First-principles data

compound & symmetry & case & theory & remark & result & lab value \\
\hline
RbPrTe$_4$ & P4/nbm, no. 125 & - & DFT-r2SCAN & - & formation energy -1.15 eV/atom & - \\
In$_5$Bi$_3$(112) surface & I4/mcm, no. 140 & - & r2SCAN+rVV10 & - & surface energy 0.52 J/m2 & - \\
Eu$_5$Ru$_2$O$_{12}$ & C2/m, no. 12 & - & DFT-r2SCAN & - & shear modulus 62 GPa; Young's modulus 162 GPa & - \\
Sr$_2$Au$_2$Bi & Cmmm, no. 65 & - & r2SCAN+rVV10 & - & calculated band gap 0.00 eV & - \\
Nd$_4$InSe$_3$ & I4/mmm, no. 139 & - & DFT-r2SCAN & 100% if the elements aren't told apart & share of the equilibrium shape on its main form of face 68 % & - \\
Hg$_2$BeTe$_3$ & Cmc2$_1$, no. 36 & - & DFT-r2SCAN & - & calculated band gap 0.77 eV & - \\
Ag2Ga2Se3S & C2 & - & r2SCAN+rVV10 & - & formation energy -0.54 eV/atom & - \\
La$_3$GaTe$_2$ & Fddd, no. 70 & - & DFT-r2SCAN & - & density 6.09 g/cm³; energy above competing phases 26 meV/atom; cohesive energy 4.65 eV/atom; states at Fermi level 0.35 per eV per atom & - \\
Ti$_3$NbIr$_2$ & Cmmm, no. 65 & - & DFT-r2SCAN & - & bulk modulus 208 GPa & - \\
AgRhS$_2$ & P2$_1$/m, no. 11 & - & DFT-r2SCAN & - & density 5.90 g/cm³; energy above competing phases -28 meV/atom; cohesive energy 4.02 eV/atom & - \\
long-period superstructure epsilon-Cu$_3$Sn(130) surface & - & - & DFT-r2SCAN & - & surface energy 1.02 J/m2 & - \\
NiAs-type platinum monobismuthide(11$\bar{2}$0) surface & P6$_3$/mmc, no. 194 & - & DFT-r2SCAN & - & surface energy 0.68 J/m2 & - \\
barium zinc fluoride & Cmc2$_1$, no. 36 & - & the study of doping limits (r2SCAN, against HSE06's band edges) & - & p-type doping limit above the valence-band top 0.10 eV & - \\
tricalcium silicate(10$\bar{1}$0) surface & P6$_3$mc, no. 186 & - & DFT-r2SCAN & - & ionization energy 4.78 eV & - \\
ScSe$_2$ & C2/m, no. 12 & - & DFT-r2SCAN & - & net magnetic moment 0.00 μB/atom & - \\
HfSe2 & P-3m1 & - & HSE06+D3 & - & calculated least direct gap 2.06 eV; calculated band gap with spin-orbit coupling 0.66 eV; density 7.86 g/cm³; energy above competing phases -169 meV/atom & smallest direct gap 2.02 eV (1T, reflectivity), band gap 1.1 eV, density 7.46 g/cm³ \\
half-Heusler TiPdSn & - & - & DFT-HSE06 & - & calculated band gap 0.74 eV & - \\
BiScTe$_3$ & R3m, no. 160 & - & HSE06 with spin-orbit coupling & - & calculated band gap 0.00 eV & - \\
Sm2Pd5Cu5 & Pmmm & (102) surface & DFT-r2SCAN & - & surface energy 1.62 J/m2 & - \\
Ta4Fe2N & Fd-3m & - & DFT-r2SCAN & - & shear modulus 134 GPa; Young's modulus 339 GPa & - \\
chalcopyrite lithium indium telluride & - & - & the study of doping limits (r2SCAN+rVV10, against HSE06's band edges) & - & n-type doping limit below the conduction-band bottom 0.47 eV; p-type doping limit above the valence-band top 0.39 eV; lower doping limit 0.39 eV & - \\
CuTi$_5$Nb$_{18}$O$_{36}$ & P1, no. 1 & - & r2SCAN+U & the magnetic order is undecided & largest atomic moment 0.20 μB; magnetisation 0.02 T; size of the spin polarisation at Fermi level 26 %; lead of parallel spins over the best other order 0.0 meV per magnetic atom & - \\
LuPdIn & P-62m & - & DFT-r2SCAN & - & shear modulus 38 GPa; Young's modulus 102 GPa & - \\
PtSnSe & P213 & - & DFT-r2SCAN & - & density 10.34 g/cm³; energy above competing phases 7 meV/atom; cohesive energy 4.46 eV/atom & - \\
ZnHfF$_6$ & R$\bar{3}$, no. 148 & - & r2SCAN+rVV10 & - & density 5.58 g/cm³; energy above competing phases 29 meV/atom; cohesive energy 5.24 eV/atom & - \\
Li3Ga(BO3)2 & P-1 & - & a learned potential, on slabs that it relaxed and DFT didn't & - & mean surface energy of the equilibrium shape, from slabs that a learned potential relaxed and DFT didn't 0.58 J/m²; share of the equilibrium shape on its main form of face, from slabs that a learned potential relaxed and DFT didn't 54 %; flatness of the equilibrium shape, from slabs that a learned potential relaxed and DFT didn't 1.91; elongation of the equilibrium shape, from slabs that a learned potential relaxed and DFT didn't 1.71; sphericity of the equilibrium shape, from slabs that a learned potential relaxed and DFT didn't 0.74 & - \\
CaIrBe & P4/nmm, no. 129 & - & r2SCAN+rVV10 & - & volume 20.6 Å³/atom & - \\
InSn$_2$S$_4$ & P2$_1$/m, no. 11 & - & r2SCAN+rVV10 & - & net magnetic moment 0.00 μB/atom & - \\
NaGe$_2$N$_3$ & Cmc2$_1$, no. 36 & - & a calculation of effective masses (r2SCAN on HSE06's structure, without spin-orbit coupling) & - & density-of-states mass of the electrons 0.28 mₑ; density-of-states mass of the holes 8.30 mₑ; mean hole mass 2.30 mₑ; electrons' least distance to the next band, among the states near their edge 1.82 eV; electron mass in the lightest direction 0.26 mₑ; electron mass in the heaviest direction 0.31 mₑ & - \\
SrMgSi$_2$ & Pnma, no. 62 & - & DFT-HSE06 & - & calculated band gap 0.00 eV & - \\
Sc$_2$TiO$_5$ & Cmcm, no. 63 & - & DFT-r2SCAN & - & density 3.62 g/cm³; energy above competing phases 8 meV/atom; cohesive energy 7.01 eV/atom & - \\
ordered Ta$_{0.5}$Nb$_{0.5}$O$_2$(001) surface & C2/m, no. 12 & - & DFT-r2SCAN & - & surface energy 0.94 J/m2 & - \\